First-principles data

α-tin(II) sulfide (space group #62) | PBEsol (remark: doubtful: it relaxed to a cell whose proportions differ from the given one's by over 8%) | G_Hill 24.62 GPa | E_VRH 60.86 GPa | νH 0.236 | longitudinal wave speed cL in a polycrystal 3.656 km/s | shear sound speed (polycrystalline) 2.149 km/s [lab value: shear modulus 23.1 GPa (at room temperature, from the speeds of sound, on a sintered polycrystal), Young's modulus 39.6 GPa (ultrasonic pulse echo), Poisson's ratio 0.251 (polycrystal, 97% dense, ultrasonic longitudinal and transverse speeds), longitudinal speed of sound 3715 m/s (ultrasonic pulse echo), transverse speed of sound 1701 m/s, or 1.701 km/s (ultrasonic pulse echo)]
trigonal C2NbMo3 (space group #164) | PET-MAD-S 1.6 (machine-learned potential) | G_Hill 103.0 GPa | E_VRH 271.4 GPa | elastic tensor component C11 410.1 GPa | elastic tensor component C12 158.9 GPa | elastic tensor component C13 173.1 GPa | elastic tensor component C33 398.8 GPa
triclinic ordered Ta1.5Nb2.5Al0.5Ga0.5Ge (space group #1) | PET-MAD-S 1.6 (machine-learned potential) | G_Hill 99.26 GPa | E_VRH 249.0 GPa | ω_max(Γ) of the simulation cell 408.5 cm^-1 | alloy formation enthalpy from the P422 parent compounds Ta8AlGaGe2 and Nb8AlGaGe2 0.303 meV atom⁻¹ | νH 0.254 | longitudinal wave speed cL in a polycrystal 5.433 km/s
cubic La3CSb (space group #221) | PET-MAD-S 1.6 (machine-learned potential) | G_Hill 37.57 GPa | E_VRH 94.04 GPa | elastic tensor component C11 122.0 GPa | elastic tensor component C12 33.57 GPa | elastic tensor component C44 33.69 GPa | νH 0.251
rhombohedral ordered In0.8Ga0.2As0.2P0.8 (space group #160) | PBEsol | G_Hill 32.70 GPa | E_VRH 84.22 GPa | elastic tensor component C11 114.6 GPa | elastic tensor component C12 43.75 GPa | elastic tensor component C13 37.54 GPa | elastic tensor component C33 128.4 GPa
tetragonal Ru2IrSi3 (space group #123) | MACE-MPA-0 (machine-learned potential) | G_Hill 83.12 GPa | E_VRH 228.5 GPa | elastic tensor component C11 445.2 GPa | elastic tensor component C12 227.5 GPa | elastic tensor component C13 225.4 GPa | elastic tensor component C33 485.7 GPa
Bi4S4ICl3 (space group P3m1) | PET-OMat-S+D3(BJ) (machine-learned potential) | G_Hill 10.56 GPa | E_VRH 26.89 GPa | elastic tensor component C11 59.18 GPa | elastic tensor component C12 20.33 GPa | elastic tensor component C13 9.80 GPa | elastic tensor component C33 17.09 GPa
orthorhombic YPtNi (space group #74) | PBEsol | G_Hill 71.88 GPa | E_VRH 187.6 GPa | ħω_p (directional average) 3.178 eV | orientation-averaged ρλ product 19.56 10⁻¹⁶ Ω m² | νH 0.305 | longitudinal wave speed cL in a polycrystal 4.720 km/s
RbScPH (space group P63mc) | PET-OMAD-S+D3(BJ) (machine-learned potential) | G_Hill 12.99 GPa | E_VRH 34.57 GPa | elastic tensor component C11 50.56 GPa | elastic tensor component C12 33.05 GPa | elastic tensor component C13 23.44 GPa | elastic tensor component C33 46.74 GPa
rhombohedral ordered Mg0.5Cd0.25Zn0.25O (space group #166) | PET-OMat-S (machine-learned potential) | G_Hill 71.07 GPa | E_VRH 183.5 GPa | elastic tensor component C11 258.4 GPa | elastic tensor component C12 99.17 GPa | elastic tensor component C13 81.56 GPa | elastic tensor component C33 275.1 GPa
Mg2Hg2STe3 (space group Pmm2) | rVV10+SOC | G_Hill 11.89 GPa | E_VRH 32.28 GPa | νH 0.358 | longitudinal wave speed cL in a polycrystal 3.119 km/s | shear sound speed (polycrystalline) 1.468 km/s | Debye temperature derived from elastic moduli 154.1 K
orthorhombic SrAu2MgGe (space group #44) | PET-MAD-S 1.6 (machine-learned potential) | G_Hill 22.58 GPa | E_VRH 60.82 GPa | νH 0.347 | longitudinal wave speed cL in a polycrystal 3.337 km/s | shear sound speed (polycrystalline) 1.617 km/s | Debye temperature derived from elastic moduli 192.4 K